DFT results

PET-OMat-S+D3(BJ) (machine-learned potential) gives In3GaSe2S2 (P3m1) (-3% biaxial strain in the (0001) plane, other dimensions held) a lowest optical phonon at the zone centre (negative if imaginary) of 21.26 cm⁻¹.
r²SCAN+rVV10 gives α-Ge a bulk modulus of 75 GPa. As measured, it has a bulk modulus of 75 GPa (4-coordinated).
SevenNet-l3i5 (machine-learned potential) gives alpha-KBH4 (F-43m) a volume of 12.6 Å³ per atom. Experimentally, KBH4 (P42/nmc) has a volume of 12.01 Å³/atom (diffraction).
HSE03 predicts that Lu3InN4 (I4/mmm) has a calculated smallest direct gap of 1.629 eV.
PBE+D3 gives AlB7As8 (Fmm2) a calculated band gap of 0.47 eV.
PET-OMat-S+D3(BJ) (machine-learned potential) predicts that InGaAlP3 (Cm) has a volume of 21.9 Å³ per atom.
PBEsol predicts that Eu2SeTe (P4/mmm) (remark: doubtful) has a density of states within about 0.2 eV of the Fermi level of 0.750 states/eV per atom and a spin polarisation near the Fermi level of 82.52 %.
r2SCAN predicts that Ga3AlB2N6 (Amm2) (remark: doubtful: it includes the strain energy of another functional's geometry) has a formation energy of -0.54 eV per atom.
PBE+U gives V3FeO4F4 (Ama2) a formation energy of -2.65 eV per atom.
PBE predicts that 2H-CuAlO2 has a volume of 10.3 Å³ per atom. When it is measured, the volume is 9.99 Å³/atom (diffraction).
r2SCAN gives an atomically thin sheet of InGaTe2 (remark: doubtful) an electron affinity of 3.86 eV.
PET-OMat-S (machine-learned potential) gives B2Al2P3As (Amm2) a formation energy of -0.20 eV per atom.
RPBE gives Mg2TiSiO6 (R3) (remark: doubtful: it includes the strain energy of another functional's geometry) a formation energy of -2.57 eV per atom.
PBE+U gives CsMnTiF6 (Imma) a magnetic moment of 0.44 μB per atom.
PBE predicts that an atomically thin sheet of GeSSe (isotropic in-plane strain of +1.5%) (remark: doubtful) has an ionization energy of 6.24 eV.
HSEsol predicts that SnSiO4 (P2) has a calculated band gap of 4.34 eV.
WC gives a sheet of Hf3SnS8 (remark: doubtful: it includes the strain energy of another functional's geometry) a formation energy of -1.26 eV per atom.
PBE+D3(BJ) predicts that MoReS2Se2 (P3m1) has a lattice constant a of 3.184 Å, a lattice constant c of 12.39 Å, a density of 7.697 g/cm³ and a mean distance to the nearest neighbour of 2.438 Å.
PBE predicts that Mg2Cu2S3Se (P3m1) has a calculated band gap of 0.00 eV.
PBE predicts that Sc4YN5 (C2/m) has a lowest optical phonon at the zone centre (negative if imaginary) of 174.6 cm⁻¹.
PBE predicts that Mn3IrAl3Sn (P-6m2) (under biaxial strain of -2.4% in the (0001) plane, other dimensions fixed) (remark: doubtful) has a density of states within about 0.2 eV of the Fermi level of 0.636 states/eV per atom and a spin polarisation near the Fermi level of 4.89 %.
MEAM (force field) predicts that Co5Cu (P-3m1) (-0.8% (0001) biaxial strain) has a volume of 11.1 Å³ per atom.
PBE gives IrPtAl2 (P4/mmm) (+3% biaxial strain in the (001) plane) a strain normal to the (001) plane of -4.650 %.
PBEsol predicts that La4ZrSi2O12 (R-3) (under biaxial strain of -2.4% in the (0001) plane, other dimensions fixed) has a calculated smallest direct gap of 3.836 eV.
PBEsol gives LiPt7 (Fm-3m) a lattice constant a of 7.745 Å, a density of 19.62 g/cm³ and a mean distance to the nearest neighbour of 2.738 Å. Experimentally, it has a = 7.725 Å (diffraction).
PBE+D3(BJ) gives WTiS2Se2 (P3m1) a volume of 19.1 Å³ per atom.
PBEsol predicts that Nb2TaN3 (C2/m) has a formation energy of -1.16 eV per atom.
MACE-MPA-0 (machine-learned potential) gives NbMo2CrN4 (P-6m2) an elastic constant C44 of 140.9 GPa, a Poisson's ratio (Hill average) of 0.304, a longitudinal speed of sound in a polycrystal of 8.685 km/s, a transverse speed of sound in a polycrystal of 4.609 km/s and an elastic Debye temperature of 714.4 K.
PBEsol gives AgCu2Co (P-6m2) (with the lattice vectors of AgCu2Al) a mean distance to the nearest neighbour of 2.557 Å and a mean distance from the Co site to its 12 nearest neighbours of 2.628 Å.
PBEsol gives PbSn2SSe2 (P3m1) a volume of 26.1 Å³ per atom.
PBE predicts that HfZr3Se8 (Pmm2) has a density of 6.204 g/cm³, a mean distance to the nearest neighbour of 2.688 Å, a lattice constant a of 4.645 Å, a lattice constant b of 9.273 Å, a lattice constant c of 6.735 Å and a mean distance from the Se site to its 2 nearest neighbours of 2.692 Å.
LDA gives In2TeSe (Cm) (Cm order with 56% unlike pairs) (remark: doubtful: the gap is so narrow that the bands may be crossed or inverted) a calculated band gap of 0.04 eV.